DFT results

Formula  Symmetry  Method  Remark  Formation energy [eV/atom]  measured
PbCaHf2O6  I-42m, #121  r2SCAN+rVV10  doubtful: it includes the strain energy of another functional's geometry  -3.32  -
TaSiC2  P-4m2, #115  PBE  -  0.18  -
PtNiSi2  Pmn21  AM05  -  -0.63  -
gamma-Si3N4  Fd-3m  PBEsol+D3(BJ)  doubtful: it includes the strain energy of another functional's geometry  -1.31  formation enthalpy -776 kJ/mol (powder, oxide melt drop solution calorimetry)
rock-salt HfN  Fm-3m  PET-MAD-S 1.6 (machine-learned potential)  -  -1.91  formation enthalpy -373.6 kJ/mol, or -1.936 eV/atom (298.15 K)
Li2BiAsO6  P4/m  r2SCAN  -  -1.24  -
IrTiSi2  Pmn21, #31  LAK  doubtful: it includes the strain energy of another functional's geometry  -0.55  -
FeCo3B4  Cm, #8  MACE-MPA-0 (machine-learned potential)  -  -0.34  -
TaFe4Ni5Al2  P4/mmm, #123  PBE  -  -0.28  -
ScPb2PS6  Fm-3m, #225  PBE  doubtful: it includes the strain energy of another functional's geometry  -0.39  -
Zn4GeSi3P8  P-4, #81  MACE-MPA-0+D3(BJ) (machine-learned potential)  -  -0.28  -
Mg7SeTe6  R-3m, #166  PET-OMAD-S (machine-learned potential)  -  -0.88  -